DFT results

| crystal | symmetry | case | functional | remark | result | lab value |
|---|---|---|---|---|---|---|
| GeSi5N8 | Pm | ε_biax = -3.6% in the (001) plane, all other strains zero | GFN1-xTB (tight binding) | - | harmonic mean of the directional hole effective masses 1.975 m₀; energy difference ΔE with respect to the unstrained lattice 42.91 meV per atom; mean in-plane stress σ_∥ (positive = tensile) -17.66 GPa | - |
| Sn3S2Se4 | - | two-dimensional crystal | DFT (r2SCAN) | doubtful | electron affinity χ 5.24 eV | - |
| Hf2Ti2NbN5 | Cm | +2% uniaxial strain along [001] | DFT-PBE | - | near-Fermi-level density of states (DOS, window half-width ≈ 0.2 eV) 0.319 states/eV per atom | - |
| ZrHfCo4Si4 | C2/m | ε_biax = +2% in the (010) plane, all other strains zero | DFT (r2SCAN) | - | mean nearest-neighbour (NN) spacing 2.374 Å; shortest bond length from Zr to its first coordination sphere 2.908 Å; longest Zr–neighbour distance in the first coordination sphere 3.107 Å | - |
| Mn2OSeI2 | Pmm2 | - | DFT (LDA) | - | total magnetic moment per atom 1.35 μB per atom | - |
| Ga2InSc3N6 | P3m1 | biaxially strained by -2.4% in the (0001) plane | PET-OMat-S+D3(BJ) (machine-learned potential) | - | energy difference ΔE with respect to the unstrained lattice 18.95 meV per atom; mean in-plane stress σ_∥ (positive = tensile) -12.04 GPa | - |
| CrPbO4 | Cmmm | +1% biaxial strain in the (001) plane, other dimensions held | DFT (LDA) | - | near-Fermi-level density of states (DOS, window half-width ≈ 0.2 eV) 0.405 states/eV per atom; spin polarization P close to the Fermi level 91.52 %; maximum site-projected spin moment 1.862 Bohr magnetons | - |
| MoWS2Se2 | Pm | - | PBE+D3(BJ) | - | E_form -0.79 eV atom⁻¹ | - |
| PbCdTi2 | Pmmm | - | DFT-PBE | - | near-Fermi-level density of states (DOS, window half-width ≈ 0.4 eV) 0.919 states/eV per atom | - |
| Pt4GeSi | Pmmn | on the lattice of Ni4GeSi | DFT-PBE | - | mean nearest-neighbour (NN) spacing 2.357 Å; mean first-shell distance at the Pt site 2.564 Å | - |
| NbTaO5 | Pmn21 | - | DFT-PBEsol | - | conduction-band effective mass 0.54 m₀ | - |
| CdIn2S4 | Aem2 | - | DFT (r2SCAN) | - | energy per atom referenced to the I-4 atomic arrangement 15.04 meV per atom | - |
| B2 GaCo | Pm-3m | uniaxial [111] strain of +0.8% | DFT-PBE | without LO-TO splitting | highest phonon wavenumber at q = 0 (without LO–TO splitting) 232 cm^-1 | - |
| Fe4HfY | F-43m | spin-restricted | DFT-PBEsol | - | computed bandgap 0.00 eV | - |
| WS2 | - | sheet, +3% biaxial strain in its plane | MS2 | without LO-TO splitting | highest phonon wavenumber at q = 0 (without LO–TO splitting) 433 cm^-1 | - |
| NiGeAs | F-43m | - | SevenNet-0 (machine-learned potential) | - | polycrystalline P-wave velocity 4.412 km s⁻¹; transverse sound velocity v_t of the polycrystalline aggregate 1.520 km s⁻¹; elastic Debye temperature θ_D 202.5 K | - |
| GaB5As6 | Pmm2 | - | MACE-MPA-0 (machine-learned potential) | - | average volume per atom 15.1 Å³ per atom | - |
| Ni8PtCoFe2 | Amm2 | - | PET-OMat-S (machine-learned potential) | without LO-TO splitting | highest phonon wavenumber at q = 0 (without LO–TO splitting) 272 cm^-1 | - |
| MoVS2Se2 | P3m1 | +1.2% biaxial strain in the (0001) plane | PBE+D3(BJ) | - | maximum site-projected spin moment 0.742 Bohr magnetons; energy difference ΔE with respect to the unstrained lattice 3.544 meV per atom; mean in-plane stress σ_∥ (positive = tensile) 2.617 GPa | - |
| GaBP2 | R3m | - | DFT-PBE | - | conduction-band effective mass 0.33 m₀ | - |
| GaMn3N | Pm-3m | - | DFT-PBE | - | near-Fermi-level density of states (DOS, window half-width ≈ 0.2 eV) 0.702 states/eV per atom; spin polarization P close to the Fermi level -29.71 %; maximum site-projected spin moment 0.889 Bohr magnetons | ordered moment 2.34 μB (cubic, for Mn, 4.2 K) |
| TiRuSi2 | Pmn21 | - | DFT-PBEsol | - | near-Fermi-level density of states (DOS, window half-width ≈ 0.2 eV) 0.615 states/eV per atom | - |
| SnSrO2 | P21/m | - | hybrid DFT (HSE06) | - | computed bandgap 2.61 eV | - |
| MnFeRuNi5 | Pmm2 | - | DFT-PBEsol | - | near-Fermi-level density of states (DOS, window half-width ≈ 0.2 eV) 1.065 states/eV per atom; spin polarization P close to the Fermi level 2.76 %; maximum site-projected spin moment 2.732 Bohr magnetons | - |
| PbC3O8 | Cmmm | - | DFT-PBE | - | lowest zone-center optical phonon frequency (negative if imaginary) -615.7 cm^-1 | - |
| GeSi2C2 | R3m | pressure: 4.5 GPa | DFT (LDA) | - | average volume per atom 11.7 Å³ per atom | - |
| Au2Li | P-3m1 | ε_biax = +3.6% in the (0001) plane, all other strains zero | DFT-PBEsol | - | lowest zone-center optical phonon frequency (negative if imaginary) 36.52 cm^-1 | - |
| SiO2 | Imma | - | Tersoff (force field) | - | average volume per atom 19.7 Å³ per atom | SiO2 (P3221): volume 12.55 Å³/atom (diffraction) |
| BiSbSe3 | - | two-dimensional crystal | DFT-PBEsol | - | electron affinity χ 5.05 eV | - |
| CuAu-ordered Ga2PAs | - | biaxially strained by -2% in the (001) plane | GW (G0W0 from LDA) | - | computed E_g (direct) 1.722 eV | GaP0.5As0.5 (alloy, F-43m): smallest direct gap 2.04 eV (polycrystal, 1e+17 carriers per cm³, 300 K, electroreflectance) |
| Ti2LaKO6 | Amm2 | - | DFT-PBE | - | ε_s 267.9 | - |
| AlScO3 | R3c | uniaxial [11-20] strain of +3.6% | DFT-PBE | - | harmonic mean of the directional hole effective masses 1.043 m₀; energy difference ΔE with respect to the unstrained lattice 10.76 meV per atom; uniaxial stress (tension positive) 9.833 GPa | - |